Within DFT (PBEsol), orthorhombic GaTa in #65 is found to have a cell volume per atom of 16 Å³/atom. rhombohedral CdIn2O6Pb in #146 was studied in MACE-MPA-0 (machine-learned potential), where its cell volume per atom equals 14 Å³/atom. Within DFT (PBEsol), Hf3CO2 in Immm is found to have a cell volume per atom of 12 Å³/atom. Within DFT (PBEsol), CrB-type HfNi is found to have a cell volume per atom of 16 Å³/atom. Within OFR2, monoclinic Ge2SiSn in #6 is found to have a cell volume per atom of 25 Å³/atom. cubic F6MnTi in #225 (uniaxially strained by -2% along [111]) was studied in HSE06 hybrid DFT, where its cell volume per atom equals 16 Å³/atom. In4AlAsN2Sb2 in Cm was studied in r2SCAN meta-GGA, where its cell volume per atom equals 23 Å³/atom. Within PET-OMAD-S (machine-learned potential), tetragonal CaMgSe2 in #123 is found to have a cell volume per atom of 23 Å³/atom. tetragonal C5Si4Ti in #82 was studied in HSE06 hybrid DFT, where its cell volume per atom equals 11 Å³/atom. Within r2SCAN meta-GGA, orthorhombic Ag4Al in #65 is found to have a cell volume per atom of 18 Å³/atom. Within HSE06 hybrid DFT, InSn in P4/mmm (at 2 GPa) is found to have a cell volume per atom of 26 Å³/atom. HfTe in I41md was studied in SCAN, where its cell volume per atom equals 23 Å³/atom. LiTaOsSn in F-43m was studied in DFT-LDA, where its cell volume per atom equals 15 Å³/atom. ZrSn2S5Se in P3m1 (+1.6% biaxial strain in the (0001) plane) was studied in HSE06+D3(BJ), where its cell volume per atom equals 23 Å³/atom. WMo2STe3Se2 in Cm was studied in r2SCAN+rVV10+SOC, where its cell volume per atom equals 23 Å³/atom. rhombohedral BaCa3Pb8 in #155 was studied in DFT-LDA, where its cell volume per atom equals 35 Å³/atom. Within PET-OMat-S (machine-learned potential), trigonal AgAl2CuO4 in #164 (superlattice with 2/2 periodicity) is found to have a cell volume per atom of 11 Å³/atom. Within DFT-LDA, hexagonal As2In3P in #186 is found to have a cell volume per atom of 27 Å³/atom. rhombohedral CdMgO2 in #160 was studied in DFT (PBEsol), where its cell volume per atom equals 14 Å³/atom. hexagonal AuPrSn in #186 was studied in PET-OMat-S (machine-learned potential), where its cell volume per atom equals 26 Å³/atom. In the lab, S (Fddd) at ambient pressure shows a volume of 25.32 Å³/atom (diffraction). S in Cmcm (at 6 GPa) was studied in HSE06+D3, where its cell volume per atom equals 19 Å³/atom. tetragonal Cd2GaLiS4 in #121 was studied in AM05, where its cell volume per atom equals 23 Å³/atom. tetragonal CdMg5O8Zn2 in #123 (pressurized to 2.5 GPa) was studied in r2SCAN meta-GGA, where its cell volume per atom equals 10 Å³/atom. Within PET-OMAD-S (machine-learned potential), Sr2HfS4 in Pbam (+1% uniaxial strain along [010]) is found to have a cell volume per atom of 24 Å³/atom.